First-principles data

Cs2LiRhF6 in Fm-3m by r2SCAN+rVV10 -> highest Γ-point phonon frequency without LO–TO splitting 491 cm⁻¹, Raman shift of the most intense peak 491 cm⁻¹, absolute Raman efficiency of the dominant line at wavenumbers greater than 50 cm⁻¹ 74.1 10⁻⁹ per cm and steradian, differential Raman cross-section per unit volume summed over all non-LO lines above 50 cm⁻¹ 152.5 10⁻⁹ per cm and steradian, Raman peak area ratio A<sub>strongest</sub>/A<sub>total</sub> for non-LO modes above 50 cm⁻¹ 49 %
TlAg<sub>2</sub>AlSe<sub>4</sub> in I-4 by r2SCAN+rVV10 -> cell volume per atom 26.4 Å^3/atom
HoMnO3 in Pnma by r2SCAN, Reuss's bound at 300 K -> bulk modulus in the Reuss approximation at room temperature from the r2SCAN meta-GGA 168.1 GPa
Li<sub>2</sub>Mg<sub>2</sub>O<sub>3</sub> in R-3m by HSE06 hybrid DFT -> calculated E<sub>gap</sub> 6.66 eV
Na<sub>5</sub>CaSnSb in R3m by G0W0 from r2SCAN (with r2SCAN's spin-orbit coupling added) -> calculated smallest direct gap from G0W0 with spin-orbit coupling 0.92 eV, calculated E<sub>g</sub>,dir − E<sub>g</sub> (G0W0+SOC) 0.18 eV
HfVNiRh<sub>5</sub> in P4/mmm by DFT (PBEsol) -> ΔE<sub>f</sub> -0.56 eV/atom
CaMgTi<sub>2</sub>O<sub>6</sub> in R3 by evGW0 -> calculated E<sub>gap</sub> 5.88 eV
InGa3Se6 in P1 by r2SCAN meta-GGA -> static k value 10.8
Na<sub>2</sub>BH<sub>4</sub> in P2<sub>1</sub>/m by DFT (PBEsol) -> room-temperature resistivity 69.0 micro-ohm cm
KCu<sub>2</sub>TaSe<sub>4</sub> in Ama2 by r2SCAN+rVV10 -> conduction-band effective mass 1.61 m₀
chrome carbide in Cmcm, wavelength: 633, thickness: 10 by DFT (PBEsol) -> lowest plasma energy E<sub>p</sub> over electric-field directions 3.23 eV, optical reflectance for 633 nm light 64 %, plasmonic FOM (−Re ε/Im ε) at 633 nm 0.30, L* 81, a* value 3, CIE 1976 colour parameter b* 4
rhodium(III) iodide in P-1 by HSE06 hybrid DFT -> calculated smallest direct band-gap energy E<sub>g</sub>,dir 1.42 eV [measured: RhI3 (C2/m): optical gap = 1.2 eV (powder)]